Task: estimate the r²SCAN result for AlPd2Sr(010) (space group Pmmn, orthorhombic) (6.9 Å thick).
Answer: average nearest-neighbor distance 2.678 angstrom, film thickness t from the outermost nuclear positions 5.925 angstrom and minimum nearest-neighbour distance 2.509 angstrom

Q: What does r2SCAN+rVV10 give for H_F (next to 2 Ni and 1 Zn) in ZnNi2SrF8 (space group Cmmm, orthorhombic) (substitution level 1/32)?
A: The total spin magnetic moment of the cell is 16 Bohr magnetons and the maximum local spin moment is 1.758 Bohr magnetons.

Q: What does GGA-PBEsol give for Cr_Y (15-fold site) in Mn5Si3-type Y5Si3 (substitution level 1/20)?
A: The unit cell dimension a is 8.321 angstrom, the lattice parameter c is 6.284 angstrom, the average nearest-neighbor distance at the 15-coordinate dopant site is 3.410 angstrom and the relative change in mean atomic volume is -1.572 %.

Task: estimate the HSE result for the (11-20) surface of Eu2PI (space group R-3m) (8.5 Å film).
Answer: maximum local spin moment 6.935 Bohr magnetons

Q: What does GGA-PBEsol give for Ni3Ba(11-20) (space group R-3m, rhombohedral) (12.2 Å thick)?
A: The surface energy per unit area is 1.3 J m⁻².

Task: estimate the optPBE-vdW result for ScBr2I (space group C2/m) (remark: doubtful).
Answer: me* 1.48 m_e

Q: What does GGA-PBEsol give for Cu2ScYO2TeSe (space group Imm2, orthorhombic)?
A: The enthalpy of mixing ΔH_mix from the P4mm end members YScCu2O2Se2 and YScCu2O2Te2 is 10.13 meV/atom.

Q: What does HSE give for Zr_Y (14-fold site) in In2PtY6 (space group P-62m, hexagonal) (substitution level 1/18)?
A: The substitution energy E_sub is 0.4 eV.

Task: estimate the GGA-PBEsol result for Ra2TeH2 (space group I4/mmm, tetragonal) (remark: without LO-TO splitting).
Answer: ω_max(Γ) 780 cm⁻¹

Q: What does HSE give for PdPtZrSc (space group F-43m, cubic) (remark: doubtful: it includes the strain energy of another functional's geometry)?
A: The heat of formation is -1.1 eV per atom.

Task: estimate the GGA-PBEsol result for N_S in HgAuRbS2 (space group P-1, triclinic) (substitution level 1/12).
Answer: unit cell dimension a 5.723 angstrom, lattice parameter b 6.820 angstrom, lattice parameter c 7.251 angstrom, average distance from the dopant site to its nearest neighbor 1.988 angstrom and relative change in mean atomic volume -1.334 %

Task: estimate the r2SCAN+SOC result for La_Hf (12-fold site) in Hf5Te4 (space group I4/m, tetragonal) (substitution level 1/15).
Answer: DOS near EF (about ±0.4 eV) 0.583 states/eV per atom

Q: What does GGA-PBEsol give for the (100) surface of Mg3Zn2 (space group Immm) (6.6 Å film) (remark: doubtful)?
A: The DOS near EF (about ±0.2 eV) is 0.449 states/eV per atom.

Q: What does WC give for Ag3Nb (space group Fm-3m, cubic)?
A: The DOS near EF (about ±0.4 eV) is 0.516 states/eV per atom and the ΔE_mix vs. Im-3m Nb and Im-3m Ag is 289.2 meV/atom.

Task: estimate the HSE12s+SOC result for anti-PbCl2-type rubidium telluride(010) (11.0 Å thick).
Answer: electron affinity 1.5 eV
Experimentally, Rb2Te (phase not stated) has an electron affinity of 0.5 eV.

Q: What does GGA-PBEsol give for MoMnP2 (space group P6_3/mmc, hexagonal)?
A: The bulk elastic modulus is 205 GPa.

Task: estimate the MACE-MPA-0 (machine-learned potential) result for the (11-20) surface of TaNbCN (space group P3m1) (7.4 Å film).
Answer: surface energy per unit area 2.4 J m⁻²

Task: estimate the optPBE-vdW result for neutral O_i in TlRbO (space group C2/m, monoclinic) (36-atom supercell).
Answer: calculated width of the largest electronic gap close to EF 1.402 eV and calculated occupied-unoccupied gap 1.402 eV

Task: estimate the optB88-vdW result for Zn2Ag2SrBa(11-20) (space group P-3m1, trigonal) (4.6 Å thick) (remark: doubtful).
Answer: DOS near EF (about ±0.2 eV) 0.496 states/eV per atom

Q: What does OFR2 give for Nb_Mo (14-fold site) in CrMo3 (space group P4/mmm, tetragonal) (substitution level 1/24) (remark: doubtful: it includes the strain energy of another functional's geometry)?
A: The substitution energy E_sub is -0.3 eV.

Task: estimate the PET-MAD-S 1.6+D3(BJ) (machine-learned potential) result for CaNb2O6 (space group C2/m) (remark: doubtful: the cells may differ in a second way, such as a distortion that only some of them made, so their differences needn't come from the stated change).
Answer: mean atomic volume 14 Å^3/atom
Experiment gives CaNb2O6 (Pbcn) a volume of 12.41 Å³/atom (diffraction).

Q: What does GGA-PBEsol give for Sn_Si in Hf3Si2 (space group P4/mbm, tetragonal) (substitution level 1/12)?
A: The substitution energy E_sub is 1.6 eV.

Task: estimate the vdW-DF3-opt1 result for SnY2C (space group P6_3/mmc, hexagonal) (remark: doubtful: it includes the strain energy of another functional's geometry).
Answer: heat of formation -0.7 eV per atom

Task: estimate the PBEsol+DMFT result for RhLiRbF6(11-20) (space group P312, trigonal) (10.5 Å thick).
Answer: largest lasting magnetic moment of any d shell in the paramagnetic regime 0.901 Bohr magnetons and instantaneous d-shell moment (maximum over sites) 1.345 Bohr magnetons